* germanium(IV) sulfate (space group C2/m): hybrid DFT (HSE06) computed minimum direct band gap 5.84 eV, computed E_g^SOC 5.74 eV
* C7H8MnN4O3 (space group P-1): hybrid DFT (HSE06) computed minimum direct band gap 3.30 eV
* potassium cyanide (space group Pmmn): hybrid DFT (HSE06) computed minimum direct band gap 7.14 eV, computed E_g^SOC 6.89 eV
* Tl2FeHfO6 (space group R3): hybrid DFT (HSE06) computed minimum direct band gap 0.92 eV
* RbDy(SeO4)2 (space group P-3): hybrid DFT (HSE06) (remark: 4f levels left out) computed minimum direct band gap 6.16 eV
* SrCuF4 (space group I4/mcm): hybrid DFT (HSE06) computed minimum direct band gap 5.63 eV
* RaCaOsO6 (space group P312): hybrid DFT (HSE06) computed minimum direct band gap 2.39 eV, computed E_g^SOC 2.28 eV, computed SOC-corrected minimum direct gap 2.28 eV
* CrCl3·6H2O (space group R-3c): hybrid DFT (HSE06) computed minimum direct band gap 5.10 eV
* K2OsBr4Cl2 (space group C2/m): hybrid DFT (HSE06) computed minimum direct band gap 1.58 eV
* calcium tellurate (space group Pbcn): hybrid DFT (HSE06) computed minimum direct band gap 4.35 eV, computed E_g^SOC 4.36 eV, computed SOC-corrected minimum direct gap 4.36 eV
* Cs2NdTmSe4 (space group P2/m): hybrid DFT (HSE06) (remark: 4f levels left out) computed minimum direct band gap 2.53 eV
* Tl2MnGeSe4 (space group I-42m): hybrid DFT (HSE06) computed minimum direct band gap 0.99 eV, computed E_g^SOC 0.79 eV
* FrSb2S4 (space group P-1): hybrid DFT (HSE06) computed minimum direct band gap 2.33 eV, computed E_g^SOC 1.95 eV, computed SOC-corrected minimum direct gap 2.32 eV
* PbCdCl4 (space group C2/m): hybrid DFT (HSE06) computed minimum direct band gap 4.80 eV, computed E_g^SOC 4.03 eV, computed SOC-corrected minimum direct gap 4.36 eV
* RbNaTlBi (space group R3m): r²SCAN+rVV10 computed minimum direct band gap 0.97 eV, computed E_g^SOC 0.05 eV
* Cs2InCmI6 (space group Fm-3m): hybrid DFT (HSE06) computed minimum direct band gap 2.61 eV, computed E_g^SOC 2.38 eV
* CsSbS2 (space group P21/c): hybrid DFT (HSE06) computed minimum direct band gap 2.79 eV, computed E_g^SOC 2.60 eV, computed SOC-corrected minimum direct gap 2.76 eV
* Na2BeH4 (space group Pnma): hybrid DFT (HSE06) computed minimum direct band gap 5.74 eV, computed E_g^SOC 5.57 eV
* Fe5Nb(PO4)6 (space group P1): hybrid DFT (HSE06) computed minimum direct band gap 2.24 eV
* Mo3S7Cl4 (space group P21/c): r²SCAN+rVV10 computed minimum direct band gap 1.93 eV
* beta-gallium(II) sulfide: GW (G₀W₀@r²SCAN) computed minimum direct band gap 3.06 eV, QP weight at the VBM 0.78, quasiparticle residue at the bottom of the conduction band 0.80, computed E_g^SOC 2.81 eV, computed SOC-corrected minimum direct gap 3.06 eV; vs observed: smallest direct gap = 2.79 eV (powder, diffuse reflectance), band gap = 2.5 eV
* Rb2KNpCl6 (space group P21/c): r²SCAN+rVV10 computed minimum direct band gap 1.90 eV, computed E_g^SOC 1.78 eV
* Ba2MgF6 (space group I4/mmm): hybrid DFT (HSE06) computed minimum direct band gap 9.03 eV, computed E_g^SOC 8.97 eV
* gadolinium zirconate (space group C2/m): hybrid DFT (HSE06) computed minimum direct band gap 5.88 eV